{"formula": "Mg4ReGa", "sg": "F-43m", "xc": "DFT-PBEsol", "volume per atom [Å^3/atom]": 18}
{"formula": "Ni5Au3", "sg": "I4/mmm", "xc": "DFT-PBE", "volume per atom [Å^3/atom]": 14}
{"formula": "Sr2NF", "sg": "R-3m", "xc": "DFT-r2SCAN", "volume per atom [Å^3/atom]": 19}
{"formula": "GeSi3O8", "sg": "C2/m", "xc": "SevenNet-l3i5 (machine-learned potential)", "volume per atom [Å^3/atom]": 8}
{"formula": "orthorhombic KSrVO₄ (potassium strontium vanadate)", "sg": "Pnma", "case": "-3% (100) biaxial strain", "xc": "DFT-PBE", "volume per atom [Å^3/atom]": 15, "observed": "unstrained KSrVO4 (Pnma): volume 15.30 Å³/atom (diffraction)"}
{"formula": "trigonal PtBi₂ (platinum dibismuthide)", "sg": "P3̄m1", "case": "relaxed from P3̄m1", "xc": "DFT-PBE", "volume per atom [Å^3/atom]": 28, "observed": "PtBi2 (Pa-3): volume 25.08 Å³/atom (diffraction)"}
{"formula": "tetragonal Ag₃Al", "sg": "I4/mmm", "xc": "DFT-PBEsol", "volume per atom [Å^3/atom]": 16}
{"formula": "tetragonal Ti₂V₂GeSi", "sg": "P4mm", "xc": "DFT-PBE", "volume per atom [Å^3/atom]": 15}
{"formula": "cubic ZrPtGe", "sg": "F4̄3m", "case": "under 2 GPa pressure", "xc": "DFT-PBE", "volume per atom [Å^3/atom]": 20, "observed": "ZrPtGe (Pnma) at ambient pressure: volume 16.91 Å³/atom (295 K, diffraction)"}
{"formula": "tetragonal SnSe₂ (tin diselenide)", "sg": "I4̄2d", "xc": "DFT-PBEsol", "volume per atom [Å^3/atom]": 30, "observed": "SnSe2 (P-3m1): volume 25.73 Å³/atom (diffraction)"}
{"formula": "tetragonal KInClBr", "sg": "P4mm", "xc": "DFT-PBE", "volume per atom [Å^3/atom]": 30}
{"formula": "CaF2-type cobalt disilicide", "case": "+1% (001) biaxial strain", "xc": "GFN1-xTB (tight binding)", "volume per atom [Å^3/atom]": 14, "observed": "unstrained CoSi2 (Fm-3m): volume 12.87 Å³/atom (diffraction)"}
{"formula": "antiperovskite Sr3PbO", "sg": "Pm-3m", "xc": "rSCAN", "volume per atom [Å^3/atom]": 28, "observed": "volume 27.32 Å³/atom (diffraction)"}
{"formula": "trigonal In₂Ag₄Cl₅Br", "sg": "P3m1", "xc": "SevenNet-0 (machine-learned potential)", "volume per atom [Å^3/atom]": 32}
{"formula": "monoclinic Ni₄Ge₃As₉", "sg": "Cm", "xc": "DFT-PBE", "volume per atom [Å^3/atom]": 18}
{"formula": "tetragonal Nb₂MnB₂", "sg": "P4/mbm", "case": "without spin polarization", "xc": "DFT-PBEsol", "volume per atom [Å^3/atom]": 11}
{"formula": "W2MoReS8", "sg": "P-6m2", "xc": "rev-vdW-DF2", "volume per atom [Å^3/atom]": 18}
{"formula": "trigonal Ti₂SiCN₂", "sg": "P3m1", "xc": "optB88-vdW", "volume per atom [Å^3/atom]": 9}
{"formula": "TaNb7C4N4", "sg": "C2", "case": "+2.4% biaxial strain in the (001) plane", "xc": "DFT-PBEsol", "volume per atom [Å^3/atom]": 11}
{"formula": "trigonal In₂AlP₃", "sg": "P3m1", "xc": "DFT (LDA)", "volume per atom [Å^3/atom]": 23}
{"formula": "quartz (silica)", "sg": "P3₂21", "xc": "AM05", "volume per atom [Å^3/atom]": 13, "observed": "volume 12.62 Å³/atom (diffraction)"}
{"formula": "monoclinic Ge₅Si₁₁", "sg": "Pm", "case": "+2% (010) biaxial strain", "xc": "DFT-PBE", "volume per atom [Å^3/atom]": 22}
{"formula": "trigonal In₂GaP₃", "sg": "P3m1", "xc": "GFN1-xTB (tight binding)", "volume per atom [Å^3/atom]": 25}
{"formula": "trigonal Ga₃AlN₄", "sg": "P3m1", "xc": "GFN1-xTB (tight binding)", "volume per atom [Å^3/atom]": 13}
{"formula": "monoclinic W₃MoGe₃Si₅", "sg": "Cm", "case": "uniaxial [001] strain of +1.6%", "xc": "CHGNet 0.3.0 (machine-learned potential)", "volume per atom [Å^3/atom]": 15}
{"formula": "rhombohedral CuAlC₂O₆", "sg": "R3̄", "xc": "DFT (LDA)", "volume per atom [Å^3/atom]": 9}
{"formula": "hexagonal HfZrN₂", "sg": "P6̄m2", "xc": "PET-MAD-S 1.6 (machine-learned potential)", "volume per atom [Å^3/atom]": 12}
{"formula": "orthorhombic HfPtSi₂", "sg": "Pmn2₁", "case": "-2.4% (001) biaxial strain", "xc": "DFT-PBE", "volume per atom [Å^3/atom]": 15}
{"formula": "rhombohedral CdTiPAs", "sg": "R3m", "case": "+1% (0001) biaxial strain", "xc": "PET-MAD-S 1.6 (machine-learned potential)", "volume per atom [Å^3/atom]": 25}
{"formula": "orthorhombic TiMoAl₄", "sg": "Amm2", "case": "+1% (010) biaxial strain", "xc": "DFT-PBEsol", "volume per atom [Å^3/atom]": 15}
{"formula": "trigonal AlYO₃", "sg": "P3m1", "xc": "PET-OMAD-S+D3(BJ) (machine-learned potential)", "volume per atom [Å^3/atom]": 11, "observed": "AlYO3 (P63/mmc): volume 12.34 Å³/atom (diffraction)"}
{"formula": "orthorhombic TiTa₂NbC₄", "sg": "Cmmm", "xc": "MACE-MPA-0 (machine-learned potential)", "volume per atom [Å^3/atom]": 11}